Computed values

crystal; space group; case; experiment; functional; remark; result
Co5Cu; P-6m2; -1.5% biaxial strain in the (0001) plane; -; SevenNet-0 (machine-learned potential); -; "strain energy per atom 6.207 meV/atom; average in-plane stress (tensile positive) -5.936 GPa"
ordered In0.5Ga0.5S; -; ultrathin sheet; -; LDA; -; theoretical direct band gap 2.244 eV
Zn2PCl; P3m1; -; -; PBEsol+D3(BJ); -; bulk elastic modulus 61 GPa
berndtite (tin disulfide); P-3m1; -1% biaxial strain in the (0001) plane; -; LDA; -; lowest zone-centre optic mode frequency (negative when imaginary) 209.3 cm⁻¹
C (carbon); R-3m; +1% biaxial strain in the (0001) plane; -; rev-vdW-DF2; -; lowest zone-centre optic mode frequency (negative when imaginary) 11.43 cm⁻¹
GaSc2N3; P3m1; -; -; PBE; -; formation energy -1.21 eV atom⁻¹
TiPt3S6Se2; P3m1; +2.4% biaxial strain in the (0001) plane; -; GFN1-xTB (tight binding); -; V/N 17.5 Å³ per atom
TiOF2; P4/mmm; at 6 GPa; -; LDA; -; relative volume change -3.615 %
Cu2FCl; P4/mmm; at 4 GPa; -; PET-OMAD-S (machine-learned potential); -; V/N 12.8 Å³ per atom
CaGaGeH; P3m1; +1% biaxial strain in the (0001) plane; unstrained CaGaGeH (P3m1): a = 4.151, c = 4.8 Å (diffraction); PBE; -; "a 4.197 Å; lattice parameter c 4.764 Å; crystal density 4.192 g/cm³; d_min(Ca–first shell) 2.445 Å; longest Ca bond length in the first coordination shell 2.445 Å; strain perpendicular to the (0001) plane -0.594 %"
MgZnO2; C2/m; +2% uniaxial strain along [010]; -; rigid-ion Morse (force field); -; V/N 9.4 Å³ per atom
Rb3Ag3Bi2; P-6m2; -; -; PET-OMAD-S (machine-learned potential); -; "elastic stiffness constant C11 -45.28 GPa; elastic stiffness constant C12 108.4 GPa; elastic stiffness constant C13 9.95 GPa; elastic stiffness constant C33 17.09 GPa; elastic stiffness constant C44 -5.01 GPa"
InGaPSb; Pmm2; -; -; PBE+D3(BJ); doubtful: it includes the strain energy of another functional's geometry; formation energy -0.12 eV atom⁻¹
rock-salt scandium nitride; Fm-3m; -; volume 10.94 Å³/atom (diffraction); PBE; -; V/N 11.4 Å³ per atom
ordered Ge0.875Sn0.125; P3m1; +3% biaxial strain in the (0001) plane; Ge0.875Sn0.125 (alloy, diamond cubic, biaxially strained, Fd-3m): highest zone-centre phonon 295 cm⁻¹ (film, 125 K, Raman spectroscopy); GFN1-xTB (tight binding); without LO-TO splitting; ω_max(Γ) 249 cm⁻¹
Rb2Te (rubidium telluride); Fm-3m; on the lattice of K2Te; -; LDA; -; bulk elastic modulus 26 GPa
ordered Ta0.5Nb0.5N; P-6; -2.4% biaxial strain in the (0001) plane; -; PBEsol; -; "DOS near E_F (about ±0.4 eV) 0.126 states/eV per atom; strain energy per atom 27.64 meV/atom; average in-plane stress (tensile positive) -16.64 GPa"
PdNi3GeSi3; Pm; -; -; r2SCAN; -; DOS near E_F (about ±0.2 eV) 0.258 states/eV per atom
Li2InSn; Fm-3m; -; -; AM05; -; DOS near E_F (about ±0.2 eV) 0.295 states/eV per atom
high tridymite (silica); -; -; SiO2 (alpha quartz, P3121): formation enthalpy -910.7 kJ/mol (single crystal, 298.15 K); MACE-MPA-0 (machine-learned potential); -; formation energy -2.97 eV atom⁻¹
NaTiSSe; Pmm2; -; -; LDA; -; V/N 24.7 Å³ per atom
Ga6Al2N7P; Cm; -; -; PET-OMat-S (machine-learned potential); -; bulk elastic modulus 149 GPa
AlNO4; P3121; -; -; PBE; -; theoretical direct band gap 5.815 eV
rutile tin dioxide; -; -1.5% uniaxial strain along [001]; unstrained SnO2 (rutile, P42/mnm): highest zone-centre phonon 782 cm⁻¹ (single crystal, B2g); SevenNet-0 (machine-learned potential); without LO-TO splitting; ω_max(Γ) 703 cm⁻¹